* trigonal TiSiC2 (P3m1, trigonal), under 6 GPa: TASK computed band-gap energy 1.38 eV
* Zr2InAl (P4/mmm), +0.5% biaxial strain in the (100) plane: HSE06 hybrid DFT D(E) averaged from about 0.2 eV below to about 0.2 eV above EF 0.510 states/eV per atom, Fermi velocity averaged over the Fermi surface 5.197 10⁵ m/s, E_strained − E_unstrained 0.734 meV atom⁻¹, mean in-plane stress (negative in compression) 1.106 GPa
* IrCu2Al4 (Cmmm): vdW-DF3-opt1 atomic volume 14.3 Å3/atom
* rhombohedral Ti2Si5C7 (R3m, rhombohedral): DFT (PBEsol) computed direct gap Eg,dir 1.143 eV
* Pd5Pb (R32): HSE06 hybrid DFT atomic volume 16.1 Å3/atom
* orthorhombic Mo3W2 (Fmmm, orthorhombic): HSE06 hybrid DFT D(E) averaged from about 0.4 eV below to about 0.4 eV above EF 0.407 states/eV per atom
* tetragonal ZnPtAgTa (I-4m2, tetragonal), with the lattice vectors of TaRhPtZn: r2SCAN meta-GGA (remark: without LO-TO splitting) ω_max(Γ) 212 cm⁻¹
* MgZn4SSe4 (R3m), at 3 GPa: DFT-LDA atomic volume 20.9 Å3/atom
* trigonal NiSr2BaSi2O8 (P-3m1, trigonal): PBEsol+U (remark: doubtful) hole effective mass (harmonic mean over directions) 2.216 m_0
* orthorhombic lanthanum scandate, (001)-plane biaxial strain: +1.6%: GW (G0W0@HSE06) computed band-gap energy 6.70 eV [experiment: unstrained LaScO3 (Pnma): band gap = 6.0 eV (onset of optical conductivity)]
* tetragonal Pt4Ir (I4/m, tetragonal), +2% axial strain in the [110] direction: DFT (PBEsol) D(E) averaged from about 0.2 eV below to about 0.2 eV above EF 1.534 states/eV per atom, E_strained − E_unstrained 4.295 meV atom⁻¹, uniaxial stress (+ tensile, − compressive) 4.366 GPa
* hexagonal ZrLaSi3 (P6_3/mmc, hexagonal): DFT (PBEsol) C33 180.2 GPa, C44 65.37 GPa, Poisson's ratio (Voigt–Reuss–Hill average) 0.231, longitudinal wave velocity of the polycrystalline aggregate 6.224 km s⁻¹, shear sound speed (polycrystalline) 3.681 km s⁻¹, Debye temperature ΘD from the average sound velocity 443.5 K
* tetragonal Zn2SeTe (P-4m2, tetragonal), +1.5% axial strain in the [001] direction: PBEsol on HSE06 bands+SOC (remark: doubtful) 300 K electron mobility averaged over x, y and z 796.8 cm2/V·s, electron mobility μe in the loading direction at T = 300 K 840.3 cm2/V·s, mean transverse electron mobility (⊥ to the loading axis, 300 K) 775.0 cm2/V·s, one-third of the trace of the hole mobility tensor at 300 K 158.1 cm2/V·s, hole mobility parallel to the applied stress at 300 K 102.4 cm2/V·s, 300 K mobility of holes averaged over directions perpendicular to the stress 185.9 cm2/V·s
* monoclinic ZnCd3O4 (Pm, monoclinic), [001], [010] shear strain component = +3.6%: PET-OMAD-S (machine-learned potential) lowest zone-center optical phonon frequency (negative if imaginary) 45.47 cm⁻¹
* trigonal K2CsBr3 (P-3m1, trigonal): HSE06 hybrid DFT computed band-gap energy 5.42 eV
* TiNb5 (C2/m): HISS computed band-gap energy 0.00 eV
* monoclinic AuBaO2 (C2/m, monoclinic): r2SCAN meta-GGA average bond length from Au to its 2 closest atoms 2.020 Å
* triclinic Ag2PAsO6 (P-1, triclinic): AM05 conduction-band effective mass 0.40 m_0
* rhombohedral AlCd3ScO6 (R3m, rhombohedral): r2SCAN meta-GGA conduction-band effective mass 0.31 m_0
* tetragonal ZnTi2Zr3 (P4/mmm, tetragonal): HSE06 hybrid DFT bulk elastic modulus 103 GPa
* orthorhombic SnSi2Ge3 (Imm2, orthorhombic): DFT (PBEsol) shear modulus (VRH average) 46.99 GPa, Young's modulus (Voigt–Reuss–Hill average) 115.2 GPa, Poisson's ratio (Voigt–Reuss–Hill average) 0.225, estimated Vickers hardness (empirical correlation) 7.096 GPa, longitudinal wave velocity of the polycrystalline aggregate 5.340 km s⁻¹
* tetragonal CdHg4S5 (I-4m2, tetragonal): MN15-L computed direct gap Eg,dir 0.321 eV
* cubic AlMg3 (Fm-3m, cubic): HSE06 hybrid DFT lowest zone-center optical phonon frequency (negative if imaginary) 163.1 cm⁻¹
* Ge2Si (I41/amd), +2% biaxial strain in the (110) plane: DFT (PBEsol) atomic volume 22.3 Å3/atom